Calculations on LiLuS2 [R-3m] (-4.5% biaxial strain in the (0001) plane, other dimensions held) with DD-r²SCANH yield a calculated band gap of 2.94 eV.
Calculations on monoclinic HfSSe2TaTe [C2/m] (ε_biax = +1.6% in the (010) plane) with TM yield a calculated band gap of 0.00 eV.
With HSE06 hybrid DFT, we obtain for Sn2Ge2SeTe3 [Pm] (+1.6% uniaxial strain along [010], other dimensions held) a calculated band gap of 0.85 eV.
Calculations on In5Ga3P8 [C2/m] with BEEF-vdW yield a calculated band gap of 0.00 eV.
With HSE06 hybrid DFT, we obtain for trigonal Al2As3Ga [P3m1] a calculated band gap of 1.98 eV.
Calculations on rhombohedral BiFeNbO6Sr [R3] (ε_biax = -0.75% in the (0001) plane) with PBEsol+U yield a calculated band gap of 2.09 eV.
Calculations on HfPd2O6 [P-31m] with mBEEF yield a calculated band gap of 1.67 eV.
Calculations on monoclinic MoPd4Ti [C2/m] with r2SCAN meta-GGA yield a calculated band gap of 0.00 eV.
With r²SCAN+rVV10, we obtain for monoclinic C22H14N2 [P21/c] (under 2 GPa pressure) a calculated band gap of 2.12 eV.
With B3LYP, we obtain for YScTl2Te4 [P2/m] a calculated band gap of 1.28 eV.
Calculations on monoclinic scandia with HSE06 hybrid DFT yield a calculated band gap of 5.21 eV. In the lab, Sc2O3 (Ia-3) shows a band gap of 5.7 eV.
Calculations on trigonal Al3B3N3P2Sb [P31m] (ε_biax = +0.75% in the (0001) plane) with GW (G0W0@HSE06) yield a calculated band gap of 1.75 eV.
With HSE06@PBE, we obtain for a sheet of S4SeSn3Te a calculated band gap of 1.67 eV.
Calculations on tetragonal MnPt3Si4Y2 [P-4m2] with DFT (PBEsol) yield a calculated band gap of 0.00 eV.
With HSE12s, we obtain for VRuFeIn [F-43m] (remark: doubtful) a calculated band gap of 1.22 eV.
With r²SCAN+SOC, we obtain for rhombohedral S2Sb4Se [R-3m] (remark: doubtful: so small a gap may close between the k-points) a calculated band gap of 0.10 eV.
With HISS, we obtain for tetragonal CCu3S4 [I-42m] (uniaxial ε_[001] = +1%, ε⊥ = 0) a calculated band gap of 0.00 eV.
With r2SCAN meta-GGA, we obtain for HfPtNi4 [F-43m] a calculated band gap of 0.00 eV.
With HSE06 hybrid DFT, we obtain for orthorhombic Ag3Au [Pmm2] a calculated band gap of 0.00 eV.
With HSE06 hybrid DFT, we obtain for cubic AlCo2 [Fd-3m] a calculated band gap of 0.00 eV.
With GAM, we obtain for cubic BaCrNbO6Sr [F-43m] (opposite spins on successive (111) layers) a calculated band gap of 1.60 eV.
With HSE06 hybrid DFT, we obtain for rhombohedral AsB2KO6 [R-3] a calculated band gap of 5.67 eV.
Calculations on hexagonal As3B2Ga [P63mc] (ε_biax = -0.5% in the (0001) plane) with r2SCAN meta-GGA (remark: doubtful: the gap is so narrow that the bands may be crossed or inverted) yield a calculated band gap of 0.08 eV.
With HSE06 hybrid DFT, we obtain for D022 NbAl3 [I4/mmm] (-2% biaxial strain in the (110) plane) a calculated band gap of 0.00 eV. In the lab, unstrained NbAl3 (tI8 (Al3Ti type), I4/mmm) shows a band gap of 0 eV (a metal, no gap).
With optB88-vdW, we obtain for tetragonal Al2Ta2Ti [P4/mbm] a calculated band gap of 0.00 eV.
With DD-PBE0, we obtain for C10H6Cl6N2O2 [P-1] a calculated band gap of 4.96 eV.
Calculations on orthorhombic CoMoPt2 [Pmm2] (+−+− spin arrangement) with AM05 yield a calculated band gap of 0.00 eV.
Calculations on trigonal MnSb2Ti [P-3m1] (lattice parameters set to MnHfSb2 values) with SCAN yield a calculated band gap of 0.00 eV.
With r²SCAN0, we obtain for tetragonal GaIn3P4 [I-42m] a calculated band gap of 2.48 eV. In the lab, In0.75Ga0.25P (P63mc) shows a band gap of 1.6 eV (nanostructure, 10 K, photoluminescence assigned to band-to-band emission).
Calculations on tetragonal Ba2Mn2O5 [P4/mmm] with SCAN (remark: not the ground state) yield a calculated band gap of 0.00 eV.
With HSE06 hybrid DFT, we obtain for orthorhombic As2BrClSr4 [Imma] a calculated band gap of 1.30 eV.
With HSE06 hybrid DFT, we obtain for ZrGeO4 [Cm] a calculated band gap of 4.83 eV.